DFT results

Q: What does PBE+D3(BJ) give for WMo₂S₆ in Cm (+1.5% [010] uniaxial strain)?
A: The volume is 17.4 Å³/atom.

Task: estimate the DFT-PBEsol result for Li₂TaNbO₆ in R3̄ (-1% [112̄0] uniaxial strain).
Answer: volume 10.5 Å³/atom

Task: estimate the DFT-PBEsol result for SnSiO₄ in Pc.
Answer: volume 17.3 Å³/atom

Q: What does PET-OMat-S (machine-learned potential) give for FeCo₂Ni in P4/mmm (-2% [100] uniaxial strain)?
A: The volume is 11.0 Å³/atom.

Q: What does GFN1-xTB (tight binding) give for HfZr₃Se₈ in P4̄m2 (external pressure of 1 GPa)?
A: The volume is 23.8 Å³/atom.

Task: estimate the DFT-PBEsol result for Pb₅CdTe₆ in C2/m (+2% [100] uniaxial strain).
Answer: volume 32.5 Å³/atom

Q: What does PET-OMat-S (machine-learned potential) give for NbRu₂Al in Fm3̄m (external pressure of 4.5 GPa)?
A: The volume is 14.6 Å³/atom.
In the lab, NbRu2Al (Fm-3m) at ambient pressure shows a volume of 14.43 Å³/atom (diffraction).

Q: What does DFT-PBEsol give for Fe₃Co₂Ni in P3̄m1?
A: The volume is 11.0 Å³/atom.

Task: estimate the r2SCAN+D3(BJ) result for Ga₂SeS in P6₃mc ((0001)-plane biaxial strain: -0.5%).
Answer: volume 22.8 Å³/atom

Q: What does revPBE give for Ca2AlTaO6 in P4/mmm?
A: The volume is 12.0 Å³/atom.

Q: What does revPBE give for spinel Sn₃N₄ in Fd3̄m?
A: The volume is 13.7 Å³/atom.

Task: estimate the DFT-PBE result for Ni₃GaSn in R3̄m.
Answer: volume 14.4 Å³/atom

Q: What does DFT-PBEsol give for Sr2TiSnO6 in Fm-3m (+3% uniaxial strain along [110])?
A: The volume is 12.8 Å³/atom.

Q: What does CHGNet 0.3.0 (machine-learned potential) give for antiperovskite MgCCo₃?
A: The volume is 10.8 Å³/atom.

Q: What does DFT-PBE give for VTiGe₂ in Immm?
A: The volume is 15.4 Å³/atom.

Q: What does optB88-vdW give for Na2SnCl6 in Fm-3m?
A: The volume is 26.7 Å³/atom.

Q: What does DFT-PBEsol give for TlGaPAs in Pmm2?
A: The volume is 24.7 Å³/atom.

Q: What does DFT-PBE give for NiCu in R3̄m?
A: The volume is 11.4 Å³/atom.

Q: What does DFT (LDA) give for CoPd3Cu2Sn6 in P-3m1?
A: The volume is 18.2 Å³/atom.

Task: estimate the DFT (LDA) result for PbTiSe₃ in R3m.
Answer: volume 23.2 Å³/atom

Task: estimate the PBE+rVV10L result for WMoS₄ in P6̄m2.
Answer: volume 18.3 Å³/atom

Q: What does vdW-DF-cx give for TiPd₄Te₆Se₄ in P3m1?
A: The volume is 23.2 Å³/atom.

Task: estimate the PET-OMat-S (machine-learned potential) result for Co₄Ni₄Si₃Ge in Pm (+2% [010] uniaxial strain).
Answer: volume 11.1 Å³/atom

Task: estimate the DFT (r2SCAN) result for CaCu₂O₂ in I4₁/amd (+1.6% [110] uniaxial strain).
Answer: volume 13.2 Å³/atom

Q: What does PET-OMAD-S (machine-learned potential) give for Ti₄InAlN₂ in P6̄m2 ((112̄0)-plane biaxial strain: -2.4%)?
A: The volume is 13.0 Å³/atom.

Q: What does MACE-MPA-0 (machine-learned potential) give for La2BiAlO6 in P4/mmm?
A: The volume is 14.2 Å³/atom.

Task: estimate the DFT (r2SCAN) result for M'-YTaO₄.
Answer: volume 12.3 Å³/atom
As measured, it has a volume of 12.22 Å³/atom (diffraction).

Task: estimate the MACE-MPA-0+D3(BJ) (machine-learned potential) result for Mn₂SeTe in C222 (-2% [001] uniaxial strain) (remark: doubtful).
Answer: volume 28.0 Å³/atom

Task: estimate the r2SCAN+D3(BJ) result for AlPS₄ in I222.
Answer: volume 24.2 Å³/atom
In the lab, AlPS4 (P222) shows a volume of 23.99 Å³/atom (diffraction).

Q: What does DFT-PBEsol give for CdZnSiTe₄ in C2?
A: The volume is 31.3 Å³/atom.

Task: estimate the SevenNet-l3i5+D3(BJ) (machine-learned potential) result for Cs₂NiO₂ in I4/mmm ((001)-plane biaxial strain: -1.6%).
Answer: volume 25.8 Å³/atom

Task: estimate the SevenNet-l3i5 (machine-learned potential) result for MgZnGe2O6 in R3.
Answer: volume 10.2 Å³/atom